| crystal | space group | system | expt. | functional | remark | result |
|---|---|---|---|---|---|---|
| In2GaSeS3 | P3m1 | P = 4.5 GPa | - | r2SCAN+rVV10 | - | density of states within about 0.2 eV of the Fermi level 0.451 states/eV per atom |
| WO2Cl2 | Pmc2_1 | under uniaxial strain of -1% in the [100] direction | - | DFT (LDA) | doubtful | hole mass (harmonic mean over directions) 1.723 m_e |
| 2H-GaSb | - | - | GaSb (P63mc): band gap = 0.84 eV (nanostructure, monochromated valence EELS onset) | PBE0 | - | calculated smallest direct gap 1.327 eV |
| Mo2S3Se | Pmn21 | -3% biaxial strain in the (010) plane | Mo2S3Se (alloy, P63/mmc): optical gap = 1.79 eV (1 layer, photoluminescence) | HSE06@PBE | - | calculated band gap 1.3 eV |